First-principles data

At the AM05 level, the (11-20) surface of WMo3Ru4 (P-6m2) (5.5 Å film) shows a calculated electronic band gap of 0.00 eV.
Experiment gives bulk CaMoO4 (tetragonal scheelite, I41/a) a band gap of 4.5 eV (single crystal, optical absorption). At the PBEsol level, the (001) surface of scheelite-type CaMoO₄ (8.5 Å film) shows a calculated electronic band gap of 3.37 eV.
At the HSE06 level, the (101) surface of Ca₄AlSn₃ (I4/mcm) (10.6 Å film) shows a calculated electronic band gap of 0.43 eV.
According to HSE06, a slab cut parallel to the (100) plane of MgLaIrGe₂ (about 12 Å thick, with Y for the outermost La) has a calculated electronic band gap of 0.00 eV.
At the HSE06 level, a slab cut parallel to the (101̄0) plane of MgIn₂As₂ (about 10 Å thick (on the ordered crystal's own axes), with Ga for the outermost In) shows a calculated electronic band gap of 0.00 eV.
At the HISS+SOC level, the (100) surface of KInTe₂ (I4/mcm) (8.6 Å film) shows a calculated electronic band gap of 2.46 eV.
According to HSE06, the (100) surface of TaNb₂Mo₅ (I4/mmm) (4.5 Å film) has a calculated electronic band gap of 0.00 eV.
At the HISS level, the (110) surface of NiSn₆Bi (C2/m) (10.3 Å film) shows a calculated electronic band gap of 0.00 eV.
As measured, Ga0.5In0.5As (alloy, F-43m) has a band gap of 0.72 eV (polycrystal, 300 K, direct, n = 5e16 to 2.5e18 cm-3, photoconductivity). According to sX-LDA, the (110) surface of ordered Ga₀.₅In₀.₅As (Pmc2₁) (3.6 Å film) has a calculated electronic band gap of 2.01 eV.
According to PBEsol, Ba₂GeBi₂ (C2/m) has a calculated electronic band gap of 0.00 eV.
According to r2SCAN+D3(BJ), Sr₄SeSI₄ (C2/m) has a calculated electronic band gap of 3.27 eV.
According to PBEsol, Cu4ZnAl (C2/m) has a calculated electronic band gap of 0.00 eV.